First-principles data

When Fe₉Ni₈Te₄ (space group P4/m) is calculated with r²SCAN, the mean atomic volume is 15.1 Å³/atom.

We ran r²SCAN on rubidium tungstate (Rb₂WO₄) (space group C2/m) and found that its mean atomic volume is 20.4 Å³/atom. In the lab, it shows a volume of 20.38 Å³/atom (diffraction).

When Sr₂FeO₄ (space group I4/mmm) is calculated with r²SCAN (remark: the magnetic order is undecided), the total magnetic moment per atom is 0.55 μB/atom.

When Tl₂TeO₆ (space group P321) is calculated with r²SCAN, the bulk modulus K is 132 GPa.

When a (100)-oriented PdSnTe surface (space group P2₁3) is calculated with r²SCAN, the work function Φ is 4.66 eV.

We ran r2SCAN+rVV10 on Sr32Te31 (space group Pm-3m) (no spin) and found that its enthalpy of formation is -2.00 eV per atom.

When the (20-1) surface of Mn3SnSb (space group C2/m) is calculated with r²SCAN, the surface formation energy is 0.72 J m-2.

We ran r²SCAN on a (110)-oriented ScWRu₂ surface (space group Fm-3m) and found that its work function Φ is 4.34 eV.